DFT results

When FeNiTe₂ (P3̄m1, No. 164) is calculated with MACE-MPA-0 (machine-learned potential), the volume is 18.7 Å³ per atom.

We ran r2SCAN meta-GGA on Mn2SeTe (P2/m) (+1.5% uniaxial strain along [001]) and found that its longest distance from Se to its first shell of neighbours is 2.859 Å and its mean transverse strain is -0.320 %.

We ran GGA-PBEsol on NbMoN₂ (P6̄m2, No. 187) (5 GPa) and found that its volume is 10.0 Å³ per atom.

We ran PET-OMat-S (machine-learned potential) on RuNbO₄ (Cmmm, No. 65) and found that its shear modulus (Hill average) is 78.18 GPa, its Young's modulus (Hill average) is 209.2 GPa, its Poisson's ratio (Hill average) is 0.338, its longitudinal speed of sound in a polycrystal is 7.190 km/s, its transverse speed of sound in a polycrystal is 3.556 km/s and its elastic Debye temperature is 525.8 K.

We ran PET-MAD-S 1.6 (machine-learned potential) on ordered SrHf₀.₅Ti₀.₅O₃ (I4/m, No. 87) ((110) in-plane biaxial strain of +0.8%) and found that its volume is 12.9 Å³ per atom.

We ran LAK on fluorite-type CoSi₂ (4.5 GPa) and found that its density of states within about 0.2 eV of the Fermi level is 0.318 states/eV per atom and its mean Fermi velocity is 7.892 10⁵ m/s.

When MoSeTe (P3m1) (P3m1 order with 7% unlike pairs) is calculated with PET-OMAD-S (machine-learned potential) (remark: doubtful: it includes the strain energy of another functional's geometry), the energy relative to the P-6m2 order is -1.066 meV/atom.

We ran GGA-PBEsol on Au₃TaSe₂Te₂ (Cmm2, No. 35) and found that its lowest optical phonon at the zone centre (negative if imaginary) is 34.90 cm⁻¹.

When ordered AlTe₀.₂₅Se₀.₂₅S₀.₅ (P3m1, No. 156) (in the Ga₄TeSeS₂ lattice) is calculated with PBE+D3(BJ), the mean distance to the nearest neighbour is 2.450 Å and the mean distance from the Al site to its 4 nearest neighbours is 2.481 Å.

When Pb₂SnTiO₆ (P4/mmm, No. 123) is calculated with revPBE, the volume is 13.7 Å³ per atom.

In experiments on GaP0.5As0.5 (alloy, F-43m), the band gap is 2.0 eV (300 K). We ran vdW-DF-cx on CuAu-ordered GaP₀.₅As₀.₅ and found that its theoretical band gap is 1.21 eV.

Measurements on Sb (Pm-3m) find a volume of 31.55 Å³/atom (diffraction). When simple cubic Sb is calculated with rSCAN, the volume is 29.6 Å³ per atom.

We ran GGA-PBEsol on PbFCl (P6₃/mmc, No. 194) and found that its hole mass (harmonic mean over directions) is 0.792 m_e.

We ran PBEsol0 on ScYAl₂O₆ (P3̄m1, No. 164) ((0001) in-plane biaxial strain of -3%) and found that its theoretical band gap is 6.43 eV.

We ran PBE+U on Gd3IrNi (C2/m) and found that its lattice constant a is 13.52 Å, its lattice constant b is 3.924 Å, its lattice constant c is 9.470 Å and its β of the conventional cell is 107.7 °.

When ZrI₄ (P4̄3m, No. 215) is calculated with PBE0@PBE, the theoretical band gap is 4.39 eV.